Task: estimate the GGA-PBEsol result for CuGeSTe (R3m).
Answer: density ρ 6.487 g/cm3, mean distance to the closest neighbouring atom 2.577 Å, a 3.753 Å, unit cell dimension c 18.62 Å and average nearest-neighbor distance at the 3-coordinate Cu site 2.431 Å

Task: estimate the GGA-PBE result for L10 NiFe (started as Cmmm).
Answer: N(E) within ~0.2 eV of E_F 0.632 states/eV per atom, mean carrier speed at the Fermi energy 4.505 10⁵ m/s, spin polarisation in the vicinity of the Fermi level -47.38 %, largest local spin magnetic moment μ_spin 2.651 μB and energy relative to the CuPt-type phase -69.08 meV/atom
Measurements on NiFe (alloy, Fm-3m) find an ordered moment of 2.6 μB (for Fe, neutron diffuse scattering).

Task: estimate the GGA-PBE result for BaSrHf2O6 (P4/mmm) (-2% uniaxial strain along [001]) (remark: doubtful).
Answer: hole effective mass m_h* harmonically averaged over directions 1.211 mₑ

Q: What does GGA-PBEsol give for Fe3Co3Pd2Ni4 (Cm) (+3.6% uniaxial strain along [100], other dimensions held)?
A: The mean distance to the closest neighbouring atom is 2.485 Å, the minimum distance from Ni to its nearest neighbors is 2.466 Å and the distance from nickel to the furthest atom in its first coordination sphere is 2.668 Å.